Within DFT (LDA), cubic cesium hexachlororhenate(IV) (Cs2ReCl6) in Fm-3m is found to have a 58.4 nm reflectivity calculated with time-dependent DFT of 12.9 %, a 30.4 nm reflectivity calculated with time-dependent DFT of 0.36 %, a 1/α at 58.4 nm (TDDFT) of 9.3 nm and a 1/α at 30.4 nm (TDDFT) of 147.2 nm.
Within r2SCAN+rVV10, rhombohedral lanthanum tungsten nitride (LaWN3) in R3c is found to have a modulus of rigidity (G) of 60 GPa and a modulus of elasticity of 163 GPa.
Within DFT (r2SCAN), hexagonal GeN3Ti4 in P6_3/mmc is found to have a heat of formation of -1.63 eV per atom.
Within r2SCAN+rVV10, rhombohedral lithium hexafluorophosphate (LiPF6) in R-3 is found to have a heat of formation of -3.00 eV per atom. In experiments on LiPF6 (R-3), the formation enthalpy is -2296 kJ/mol (298.15 K).
Within r2SCAN+U, alpha-B2O3 in P3121 is found to have a total magnetic moment per atom of 0.00 μB/atom.
orthorhombic K2MnS2 in Ibam was studied in r2SCAN+rVV10, where its max. atomic moment equals 4.03 μB, its saturation magnetization equals 0.00 T and its min(E_non-FM) − E_FM equals -215 meV per magnetic atom. Experiment gives it an ordered moment of 2.279 μB (orthorhombic K2MnS2 type, single crystal, for Mn, 4 K, single-crystal neutron diffraction).
rhombohedral PbTeY2 in R-3m (temperature: 300) was studied in Boltzmann equation in r2SCAN+rVV10, where its average frequency-normalised phonon linewidth at 300 K (Boltzmann transport, r2SCAN) equals 0.70 % and its fraction of the phonon thermal conductivity carried by interband tunneling at 300 K (r2SCAN BTE) equals 0.86 %.
tetragonal Ag2BGaSe4 in I-4 was studied in r2SCAN+rVV10, harmonic, where its softest cell-doubling zone-boundary phonon in r2SCAN (imaginary frequencies given as negative) equals 23 cm^-1, its highest Γ-point phonon frequency without LO-TO splitting (r2SCAN) equals 545 cm^-1, its lowest optical phonon frequency ω_opt(Γ) in r2SCAN (< 0 if imaginary) equals 16 cm^-1 and its maximum phonon wavenumber at the r2SCAN level equals 573 cm^-1.
tetragonal CuGe2LaNi in P4/nmm was studied in isotropic Eliashberg theory in r2SCAN, where its isotropic Migdal–Eliashberg critical temperature equals 0.0 K.
Within r2SCAN with the gap of HSE06, with independent particles, 2H-stannic sulfide (gap: HSE06) is found to have a maximum principal long-wavelength index of refraction of 2.71 and a single-oscillator energy E_0 of 5.8 eV.
Within r2SCAN+D4, the (10-17) surface of Sb4Se2S in R-3m is found to have a work function of 4.18 eV.
Within r2SCAN+U, monoclinic FeLaO6SnSr in Pc (remark: without scattering by spins) is found to have a lattice thermal conductivity along the a axis at 300 K from the Boltzmann transport equation with r2SCAN+U of 4.24 W/m-K, a lattice thermal conductivity along the b axis at 300 K (BTE, r2SCAN+U) of 3.82 W/m-K, a c-axis lattice thermal conductivity at 300 K from the Boltzmann transport equation with r2SCAN+U of 4.35 W/m-K, a largest eigenvalue of κ_lat (r2SCAN+U, phonon BTE, T = 300 K) of 4.38 W/m-K and a directionally averaged isotopically pure lattice thermal conductivity κ_lat at 300 K from the Boltzmann transport equation with r²SCAN+U of 4.15 W/m-K.
K2NiF4-type AlCaNdO4 in I4mm was studied in hybrid DFT (HSE06), where its clamped-ion dielectric permittivity ε(∞) equals 3.76, its lowest optical phonon frequency at Γ equals 139 cm^-1 and its max. Gamma-point phonon frequency (incl. LO/TO splitting) equals 815 cm^-1.
monoclinic Cu2InSe3 in Cc was studied in Boltzmann equation in the hybrid HSE06, where its proportion of lattice thermal conductivity due to interband phonon tunnelling at 300 K (Boltzmann transport, HSE06) equals 2.46 % and its mean relative phonon linewidth at 300 K (HSE06) equals 2.0 %.
tetragonal Cd2S4Si in I-42m was studied in perturbation theory (r2SCAN), where its electronic contribution to the dielectric constant as entered in AMSET equals 4.9.
Within DFT (r2SCAN), the (30-1) facet of monoclinic Cr3Rh7 in C2/m is found to have a surface energy σ of 2.55 J/m2.